DFT results

We ran PET-OMAD-S (machine-learned potential) on Cu3Au-type Pt3Sn (-0.75% biaxial strain in the (110) plane) (remark: without LO-TO splitting) and found that its highest optical phonon frequency at Γ is 176 cm^-1. We ran PBEsol on V4CN3 in No. 221 (at 7.5 GPa) and found that its N(E) within ~0.2 eV of EF is 0.691 states/eV per atom, its Voigt–Reuss–Hill shear modulus is 211.1 GPa, its Hill-averaged Young's modulus is 533.0 GPa, its elastic constant C11 is 783.4 GPa, its elastic constant C12 is 168.9 GPa and its elastic constant C44 is 163.6 GPa. When GaN (gallium(III) nitride) in No. 194 is calculated with HSE06, the calculated E_gap is 2.3 eV. Measurements on GaN (P63mc) find a band gap of 3.39 eV (300 K). We ran PBEsol on infinite-layer CaFeO2 in No. 123 (on the lattice of CaCuO2) and found that its bulk modulus K is 118 GPa. When SrMgCuSb2 in No. 156 is calculated with MACE-MPA-0 (machine-learned potential), the V/N is 28 Å³/atom. When MnCoNi6 in P4/mmm is calculated with PBE, the formation energy is -0.1 eV/atom. When BaSrTi2O6 (BST50) in No. 225 is calculated with rSCAN (remark: doubtful: it includes the strain energy of another functional's geometry), the formation energy is -3.4 eV/atom. We ran PBE on AlGaN2 in No. 156 and found that its elastic-constant Debye temperature TD is 727.2 K. We ran PBEsol on Lu2CoAl8 in P4/mmm (+2.25% shear strain between [100] and [001]) and found that its mean nearest-neighbour distance is 2.690 Å, its minimum first-shell distance around Co is 2.419 Å and its maximum distance from Co to its first-shell neighbors is 2.454 Å. We ran PBEsol+D3(BJ) on InBP2 in No. 156 and found that its N(E) within ~0.4 eV of EF is 0.379 states/eV per atom. We ran r2SCAN on FeCo2Pt in No. 25 and found that its magnetic moment is 1.7 μ_B/atom. We ran PET-OMat-S (machine-learned potential) on In2AlGaSb3As in Cm and found that its bulk modulus K is 44 GPa. We ran PBE on Ta4Cr3Mn5 in No. 187 and found that its maximum local spin moment is 1.050 μB. When Sr2SBr2 in Ibam is calculated with LDA (remark: doubtful: it relaxed to a cell whose proportions differ from the given one's by over 8%), the CBM effective mass is 0.33 m₀. When delta-MoN in P63mc (+1.5% biaxial strain in the (0001) plane, other dimensions held) is calculated with rev-vdW-DF2, the N(E) within ~0.4 eV of EF is 0.390 states/eV per atom. We ran PET-OMat-S (machine-learned potential) on Ni4SiGe3 in No. 6 (+2% biaxial strain in the (100) plane) and found that its V/N is 13 Å³/atom. We ran HSE06@PBE on NaCl-type sodium iodide (at 1.5 GPa) and found that its calculated E_gap is 4.8 eV. Measurements on NaI (Fm-3m) at ambient pressure find a band gap of 5.8 eV. We ran MACE-MPA-0 (machine-learned potential) on SnMoO4 in Cmmm (+1.5% biaxial strain in the (001) plane, other dimensions held) and found that its E(ε) − E(0) is 6.212 meV/atom and its average of the two in-plane principal stresses (tension taken as positive) is 5.114 GPa. We ran GLLB-SC on T2-MgAl2C2 in No. 164 and found that its hole conductivity effective mass (directional harmonic mean) is 0.653 m₀. We ran r2SCAN on rhombohedral bismuth and found that its V/N is 37 Å³/atom. When it is measured, the volume is 34.99 Å³/atom (4 K, diffraction). When BaNiF4 (barium nickel fluoride) in No. 36 (-0.75% uniaxial strain along [100]) is calculated with vdW-DF, the calculated E_gap is 1.1 eV. We ran PBE on Ni2GeSi in Pmc21 and found that its V/N is 13 Å³/atom. We ran PBEsol on SnSi5C6 in No. 156 (at 1.5 GPa) and found that its lattice parameter along the a axis is 3.150 Å, its c is 15.54 Å, its theoretical density is 4.119 g/cm3, its mean nearest-neighbour distance is 1.892 Å, its minimum first-shell distance around C is 1.837 Å and its maximum distance from C to its first-shell neighbors is 2.044 Å. We ran rigid-ion Morse (force field) on GeSiO4 in No. 5 (-3.6% biaxial strain in the (001) plane, other dimensions held) and found that its E(ε) − E(0) is 11.12 meV/atom and its average of the two in-plane principal stresses (tension taken as positive) is -2.141 GPa. When Li2ZrN2 (lithium zirconium nitride) in No. 164 (+3% uniaxial strain along [11-20], other dimensions held) is calculated with PBEsol, the εs is 41. When S (sulphur) in No. 152 is calculated with PBEsol+D3, the hole conductivity effective mass (directional harmonic mean) is 0.765 m₀. When NbBi in No. 109 (+1.6% biaxial strain in the (001) plane) is calculated with HSE06 (remark: doubtful: the step to a band edge, which was taken from another method's bands, may not hold here), the calculated E_gap is 0.0 eV. When rock-salt titanium mononitride in No. 225 (-1% biaxial strain in the (001) plane) is calculated with GFN1-xTB (tight binding), the E(ε) − E(0) is 1.956 meV/atom and the average of the two in-plane principal stresses (tension taken as positive) is -4.084 GPa. We ran PBEsol on wurtzite magnesium telluride (+2% uniaxial strain along [1-100]) and found that its CBM effective mass is 0.17 m₀. When Ge3Si in No. 187 is calculated with r2SCAN, the lattice parameter along the a axis is 3.950 Å, the c is 13.05 Å, the theoretical density is 4.634 g/cm3, the mean nearest-neighbour distance is 2.412 Å, the minimum first-shell distance around Si is 2.367 Å and the maximum distance from Si to its first-shell neighbors is 2.416 Å. When Pb2TiSiO6 in No. 123 (at 7.5 GPa) is calculated with PBE, the lattice parameter along the a axis is 5.335 Å, the c is 3.886 Å, the theoretical density is 8.803 g/cm3, the mean nearest-neighbour distance is 2.013 Å, the minimum first-shell distance around Pb is 2.667 Å and the maximum distance from Pb to its first-shell neighbors is 2.710 Å. When Ga4TeSe3 in No. 156 is calculated with PET-OMat-S+D3(BJ) (machine-learned potential), the elastic constant C44 is 9.59 GPa and the ν (Hill average) is 0.252.